Simulation summary

| Crystal | Symmetry | Functional | Average volume per atom [Å³ per atom] | experiment |
|---|---|---|---|---|
| copper(I) tetrachloroaluminate (CuAlCl4) | Pna21 | r2SCAN+rVV10 | 23.5 | volume 25.06 Å³/atom (293 K, diffraction) |
| KNaNbF6 | C2/c | r²SCAN | 17.2 | - |
| AcGeMoO6 | P312 | r2SCAN+U | 13.7 | - |
| Sr5Ga2Sn | I4/mcm | r²SCAN | 35.9 | - |
| Y5MgRh6 | Immm | r²SCAN | 19.1 | - |
| LaAu2Zn4 | P42/mnm | r²SCAN | 18.6 | - |
| Mg2ZnNiO4 | P2/m | r2SCAN+U | 9.4 | - |
| CuPdSnS4 | Imma | r²SCAN | 19.1 | - |
| Cs2AlCl5 | P21/c | r2SCAN+rVV10 | 33.3 | - |
| Nd3Ir4Ge13 | Pm-3n | r²SCAN | 18.8 | - |
| Co14NiPt | Amm2 | r²SCAN | 11.0 | - |
| La2Pt8Sb | Amm2 | r²SCAN | 19.9 | - |
| Tl2Y2HfSe6 | C2/m | r2SCAN+rVV10 | 29.4 | - |
| Sr2PdBr | P21/m | r2SCAN+rVV10 | 30.3 | - |
| diphosphorus pentoxide (P2O5) | Fdd2 | r²SCAN | 12.7 | volume 12.45 Å³/atom (diffraction) |
| RbLuMgS3 | Cmcm | r2SCAN+rVV10 | 25.5 | - |